First-principles data

We ran HSE06 hybrid DFT on MnMoO4 [P2/c] (remark: not the ground state; doubtful: so small a gap may close between the k-points) and found that its calculated band gap is 0.05 eV.
When the (100) surface plane of Cd₂ZnSSe₂ [No. 119] (film 4.2 angstroms in thickness) is calculated with HSE06@PBE, the ionization energy is 6.32 eV.
We ran MACE-MPA-0 (machine-learned potential) on the (110) surface plane of Fe₄Ni [No. 87] (film 8.9 angstroms in thickness) and found that its surface energy is 2.71 J/m2.
When the (11-20) surface plane of Pb₃SSe₂ [No. 164] (film 6.5 angstroms in thickness) is calculated with GGA-PBE, the work function is 4.32 eV.
When a sheet of PtSe2 is calculated with GGA-PBE, the electron affinity is 4.25 eV.
When a freestanding sheet of GeSb₂Se₂Te₂ is calculated with GGA-PBEsol (remark: doubtful), the ionization energy is 5.64 eV.
When SrRuO₃ (SRO) [No. 74] is calculated with GGA-PBEsol, the density of states within about 0.4 eV of the Fermi level is 0.838 states/eV per atom and the largest spin moment on one atom is 0.000 μB. As measured, SrRuO3 (Pnma) has an ordered moment of 1.4 μB (for Ru, neutron powder diffraction).
When the (101) surface plane of CsMn₂P₂ [No. 139] (film 11.1 angstroms in thickness) is calculated with GGA-PBE, the density of states within about 0.2 eV of the Fermi level is 0.564 states/eV per atom, the spin polarisation near the Fermi level is -47.97 % and the largest spin moment on one atom is 2.933 μB.
We ran DFT-LDA on a freestanding sheet of ZrTiTe₄ [No. 10] (thickness of 2 layers) and found that its work function is 5.16 eV.
We ran PBE+D3(BJ) on MoReS4 [Pmma] and found that its lattice constant a is 12.05 Å, its lattice constant b is 3.108 Å, its lattice constant c is 5.440 Å, its density is 6.692 g/cm³, its mean distance to the nearest neighbour is 2.386 Å and its mean spacing of the layers is 6.024 Å.
We ran GGA-PBE on RuAl₂ [No. 139] and found that its lattice constant a is 3.154 Å, its lattice constant c is 8.475 Å, its density is 6.106 g/cm³, its mean distance to the nearest neighbour is 2.609 Å and its shortest distance between two atoms is 2.609 Å. As measured, RuAl2 (Fddd) has a density of 6.206 g/cm³ (X-ray).
We ran GGA-PBEsol on a neutral vacant aluminum site (VAl) (site 2 of 5) in GaAl₇N₈ [No. 25] (supercell of 32 atoms) and found that its mean outward shift of the defect site's first shell of neighbours is 0.236 Å and its largest shift of a host atom is 0.241 Å.
When a neutral W vacancy in WO3 [Pm-3m] (32-atom cell, W-rich) is calculated with vdW-DF (remark: doubtful: it includes the strain energy of another functional's geometry), the defect formation energy is 17.23 eV.
We ran HSE06@PBE on a neutral S vacancy (3-fold site) in Sr2SnS4 [Ama2] (28-atom cell) and found that its calculated widest gap near the Fermi level is 2.912 eV and its calculated gap between filled and empty levels is 2.912 eV.
When the (110) surface plane of chalcopyrite copper indium diselenide [No. 122] (film 8.2 angstroms in thickness) is calculated with rVV10, the calculated smallest direct gap is 0.601 eV. Experimentally, bulk CuInSe2 (chalcopyrite, I-42d) has a band gap of 1.0 eV (298 K).
We ran GGA-PBEsol on a sheet of FeGa2S4 and found that its lattice constant a is 3.602 Å and its height between the outermost atoms is 9.106 Å.
When HfZrH4 [C2/m] is calculated with GGA-PBE, the density of states within about 0.4 eV of the Fermi level is 0.221 states/eV per atom.
We ran HSE06@PBE on the (11-20) surface plane of wurtzite tin carbide (8.9 Å thick hydrogen-passivated film) and found that its calculated smallest direct gap is 3.038 eV.
We ran GGA-PBE on an indium-on-silicon substitution (InSi) in WSi₂ (tungsten disilicide) [No. 71] (-0.5% (100) epitaxial strain, dopant fraction 1/18) and found that its density of states within about 0.4 eV of the Fermi level is 0.168 states/eV per atom.
We ran r2SCAN meta-GGA on the (100) surface plane of Co₃Pd [No. 44] (film 6.4 angstroms in thickness) (remark: doubtful: it includes the strain energy of another functional's geometry) and found that its surface energy is 2.03 J/m2.
When a magnesium-on-aluminum substitution (MgAl) in α-HAlO₂ (x_Mg = 12.5%) is calculated with HSE06 hybrid DFT, the calculated widest gap near the Fermi level is 7.186 eV, the calculated gap between filled and empty levels is 0.000 eV, the net spin moment of the cell is 1 μB and the largest spin moment on one atom is 0.221 μB.
When a (110) film of CdS (about 10 Å thick) is calculated with GGA-PBE, the electron affinity is 4.33 eV.
When the (110) surface plane of CsCl-type iron monoaluminide (film 10.2 angstroms in thickness) is calculated with GGA-PBE, the density of states within about 0.2 eV of the Fermi level is 1.025 states/eV per atom, the spin polarisation near the Fermi level is -51.38 % and the largest spin moment on one atom is 1.968 μB.
We ran RPBE on a magnesium-on-titanium substitution (MgTi) in HfTiSi₄ [No. 22] (1/6 substitution) and found that its density of states within about 0.4 eV of the Fermi level is 0.360 states/eV per atom.
We ran PBE+D3(BJ) on InS [P63/mmc] and found that its mean electron mass is 0.14 m_e. When InS (orthorhombic, Pnnm) is measured, the electron mass is 0.4 m_e.
We ran GGA-PBE on a freestanding sheet of In₂TaNbP₄Br₄ and found that its energy of mixing from InNbP2Br2 and InTaP2Br2 as such sheets is -0.785 meV/atom.
When Li₂ICl [No. 123] is calculated with PET-OMAD-S (machine-learned potential) (remark: doubtful: the cell and its end members may not have kept one structure), the energy of mixing from LiCl and LiI in the Fm-3m structure is 78.62 meV/atom.
We ran HSE06@PBE on the (100) surface plane of HgZn₂Se₃ [No. 44] (film 4.1 angstroms in thickness) and found that its electron affinity is 3.47 eV.
When the (010) surface of YVSi2 [Pmc21] (10.8 Å film) is calculated with GGA-PBE, the surface energy is 1.37 J/m2.
We ran SevenNet-l3i5 (machine-learned potential) on Sn₂Ge₄Se₃Te₃ [No. 8] and found that its lowest optical phonon at the zone centre (negative if imaginary) is 42.12 cm⁻¹.
When the (010) surface plane of Li₃Al₂GaO₆ [No. 12] (film 12.8 angstroms in thickness) is calculated with GGA-PBE, the electron affinity is 2.51 eV.
We ran MACE-MPA-0 (machine-learned potential) on AlIn₃Sb₃As [No. 160] and found that its volume is 32.8 Å³/atom.